When RhAuSn2 [P-3m1] is calculated with DFT (PBE), the average volume per atom is 21 Å³ per atom.
We ran PET-MAD-S 1.6+D3(BJ) (machine-learned potential) on ordered K0.5Li0.5SbF6 [R-3m] and found that its average volume per atom is 18 Å³ per atom.
We ran DFT (PBEsol) on the cesium neodymium telluride CsNdTe2 [R-3m] (remark: not the ground state) and found that its average volume per atom is 40 Å³ per atom. As measured, it has a volume of 40.78 Å³/atom (diffraction).
We ran PET-OMat-S+D3(BJ) (machine-learned potential) on monoclinic InSe [C2/m] (at 1.5 GPa) (remark: doubtful) and found that its average volume per atom is 24 Å³ per atom.
When SnGe7 [Amm2] (-1% uniaxial strain along [100]) is calculated with optB88-vdW, the average volume per atom is 26 Å³ per atom.
When Ti3CN2 [Immm] ((001) plane strained biaxially by -1.6%) is calculated with PET-OMAD-S (machine-learned potential), the average volume per atom is 9 Å³ per atom.
We ran PET-OMat-S (machine-learned potential) on Ag2PdP2O7 [C2/c] (-2% biaxial strain in the (010) plane) and found that its average volume per atom is 14 Å³ per atom. When unstrained Ag2PdP2O7 (C2/c) is measured, the volume is 13.71 Å³/atom (293 K, diffraction).
When ordered WSe0.5Te1.5 [P3m1] is calculated with r²SCAN+D3(BJ), the average volume per atom is 24 Å³ per atom.
We ran r2SCAN meta-GGA on Na2PbPBr [Cmmm] and found that its average volume per atom is 29 Å³ per atom.
We ran DFT (PBE) on the magnesium silver tin sulfide MgAg2SnS4 [I-4] and found that its average volume per atom is 24 Å³ per atom.
When 39R-SiC [R3m] is calculated with SevenNet-0+D3(BJ) (machine-learned potential), the average volume per atom is 10 Å³ per atom. In experiments on SiC (P3m1), the volume is 10.33 Å³/atom (diffraction).
When the barium silicide Ba2Si3 [Imm2] is calculated with MACE-MPA-0 (machine-learned potential), the average volume per atom is 30 Å³ per atom.
When Na2NbNO6 [R32] is calculated with DFT (PBEsol), the average volume per atom is 14 Å³ per atom.
When ordered Li4Si0.5Ge0.5O4 [Amm2] (+0.8% strain applied along the [010] axis) is calculated with DFT (PBEsol), the average volume per atom is 9 Å³ per atom.
We ran DFT (PBEsol) on ordered SrClBr0.5I0.5 [R3m] ((0001) plane strained biaxially by +2.4%) and found that its average volume per atom is 34 Å³ per atom.
We ran DFT (PBE) on ordered Sc0.75Al0.25N [C2/m] and found that its average volume per atom is 11 Å³ per atom.
When ordered In0.25Ga0.75As [P3m1] is calculated with TPSS, the average volume per atom is 25 Å³ per atom.
When thortveitite-type In2Si2O7 is calculated with DFT (PBE), the average volume per atom is 12 Å³ per atom. When it is measured, the volume is 11.89 Å³/atom (300 K, diffraction).
We ran DFT-LDA on ordered Cd0.5Zn0.5S [P3m1] (-3.6% strain applied along the [0001] axis) and found that its average volume per atom is 21 Å³ per atom.
We ran DFT (PBE) on the scandium indium aluminum oxide ScIn2AlO6 [R3] (+1% strain applied along the [0001] axis) and found that its average volume per atom is 12 Å³ per atom.
We ran PET-OMAD-S (machine-learned potential) on Sc3InAl2N6 [Cm] and found that its average volume per atom is 13 Å³ per atom.
When ordered Ba0.5Sr0.5ZrO3 [Amm2] (+1.2% strain applied along the [001] axis) is calculated with rigid-ion Morse (force field) (remark: doubtful), the average volume per atom is 15 Å³ per atom.
When TiNbRu2 [P4/mmm] (+1% biaxial strain in the (001) plane) is calculated with DFT (PBEsol), the average volume per atom is 15 Å³ per atom.
When cinnabar-type HgSe ((10-10) plane strained biaxially by +1.5%) is calculated with MACE-MPA-0 (machine-learned potential), the average volume per atom is 29 Å³ per atom. In experiments on unstrained HgSe (F-43m), the volume is 28.07 Å³/atom (diffraction).
When intermetallic GdCu5Sn [Pnma] is calculated with PBE+U, the average volume per atom is 16 Å³ per atom.
When rutile TiO2 [P42/mnm] ((001) plane strained biaxially by -1.5%) is calculated with DFT (PBE), the average volume per atom is 10 Å³ per atom. Experiment gives unstrained TiO2 (P42/mnm) a volume of 10.41 Å³/atom (diffraction).
We ran DFT (PBEsol) on intermetallic Cu2Al3 [Immm] (-0.8% strain applied along the [100] axis) and found that its average volume per atom is 14 Å³ per atom.
When MnAu2 [I4/mmm] (+0.8% biaxial strain in the (001) plane) is calculated with optB86b-vdW, the average volume per atom is 17 Å³ per atom.
We ran MACE-MPA-0 (machine-learned potential) on ordered Zr0.5Ti0.5H2 [C2/m] (remark: doubtful) and found that its average volume per atom is 8 Å³ per atom.
We ran DFT (PBE) on ordered Sn0.375Ge0.625 [P3m1] (at 2 gigapascals) and found that its average volume per atom is 27 Å³ per atom.
We ran r2SCAN meta-GGA on ordered Sn1.5Ge0.5C [P63mc] ((0001) plane strained biaxially by -0.75%) and found that its average volume per atom is 20 Å³ per atom.
We ran DFT (PBE) on intermetallic Mn3PdNi4 [Cmmm] and found that its average volume per atom is 13 Å³ per atom.